LiAlSi2O6 (space group C2/c) / r2SCAN0 / K_0 155 GPa; vs measured: bulk modulus = 138.3 GPa (low-pressure clinopyroxene C2/c, single crystal, single-crystal X-ray diffraction compression)
Be2SiO4 (space group R-3) / vdW-DF-cx / K_0 175 GPa; vs measured: bulk modulus = 201 GPa (high-pressure X-ray diffraction)
MnGdO3 (space group Pnma) / HSEsol / Debye temperature (Θ_D) 491 K; vs measured: Debye temperature = 474 K (calorimetric, approximate, from low-temperature specific heat)
cubic double perovskite WZnBa2O6 / r2SCAN meta-GGA / formation energy per atom -2.71 eV/atom
A15 AuNb3 / RPBE / a 5.266 Å; vs measured: a = 5.203 Å
Tl3AsS4 (space group Pnma) / rev-vdW-DF2 / volume per atom 27.7 Å³/atom; vs measured: volume = 27.39 Å³/atom (diffraction)
barite-type PbSO4 / HSE06, corrected for spin-orbit coupling / formation energy per atom -1.42 eV/atom; vs measured: formation enthalpy = -218.5 kcal/mol (291 K)
ZnCs2Ge3Te8 (space group P212121) / r2SCANh / computed smallest direct gap 1.31 eV; vs measured: band gap = 1.07 eV (orthorhombic)
orthorhombic CaSiN2 / HSE06 hybrid DFT / formation energy per atom -1.29 eV/atom
P-phase NaNbO3 (space group Pbcm) / HSE06+D3 / a 5.436 Å / unit-cell edge length b 5.509 Å / unit-cell parameter c 15.300 Å; vs measured: a = 3.915 Å (perovskite, on the paper's own axes)
D88 Ti5Si3 / r2SCAN meta-GGA / volume per atom 15.3 Å³/atom; vs measured: volume = 15.57 Å³/atom (diffraction)
Pd (space group Fm-3m) / optB88-vdW / orientation-averaged shear modulus G 42.6 GPa / orientation-averaged Young's modulus 118 GPa / Poisson's ratio of a randomly oriented polycrystal 0.384 / elastic stiffness c11 199 GPa / elastic stiffness c12 154 GPa / elastic stiffness c13 154 GPa; vs measured: shear modulus = 46.15 GPa (cubic, 298 K), Young's modulus = 117 GPa (99.5% purity), Poisson's ratio = 0.39 (296 K, annealed), C11 = 222.13 GPa (single crystal, 293 K, ultrasonic), C12 = 176 GPa (single crystal, 300 K)
zircon-type VHoO4 / revPBE+D3 / K_0 136 GPa; vs measured: bulk modulus = 143 GPa (powder, high-pressure X-ray diffraction in argon)
Li2GeO3 (space group Cmc21) / r2SCAN+D4 / formation energy per atom -2.16 eV/atom
CuAl2-type Fe2B / r2SCAN+rVV10 / formation energy per atom -0.26 eV/atom; vs measured: formation enthalpy = -71.2 kJ/mol (tetragonal)
chalcopyrite AlCuS2 (space group I-42d) / PBEsol, Reuss's bound at 300 K, on the crystal relaxed again in that / K_0 88 GPa; vs measured: bulk modulus = 94 GPa (chalcopyrite)